Within PBE, Mg5ZnSi2O10 (space group C2/m) is found to have a reciprocal of the direction-averaged inverse hole effective mass of 3.663 m₀. Ge3SiSn2 (space group Imm2) was studied in PBE (remark: doubtful: it includes the strain energy of another functional's geometry), where its E_f equals 0.10 eV atom⁻¹. hcp Al (space group P63/mmc) was studied in PBEsol, where its unit-cell edge length a equals 2.841 Å and its c equals 4.672 Å. MoSiC2 (space group P63mc) was studied in PBE, where its softest optical mode frequency at q = 0 (negative if unstable) equals 79.71 cm^-1. Within RPBE+D3, a neutral missing Te atom (v_Te) (site 2 of 4) in a sheet of Bi2SSb2SeTe4 (periodic cell with 20 atoms) is found to have a largest on-site spin moment of 0.013 μ_B. A (001) slab of Co2GeSi (space group P21) (film thickness 4.5 Å) was studied in LDA, where its workfunction equals 4.88 eV. The (0001) surface of hcp Ru (space group P63/mmc) (8.6 Å film) was studied in PBE, where its density of states within about 0.2 eV of the Fermi energy equals 1.265 states/eV per atom. A (11-20) slab of GaInN2 (space group P3m1) (film thickness 6.7 Å) was studied in HSE06@PBE, where its calculated energy gap equals 1.79 eV. Experiment gives In0.5Ga0.5N (alloy, wurtzite, P63mc) a band gap of 1.75 eV (film, 295 K, optical absorption).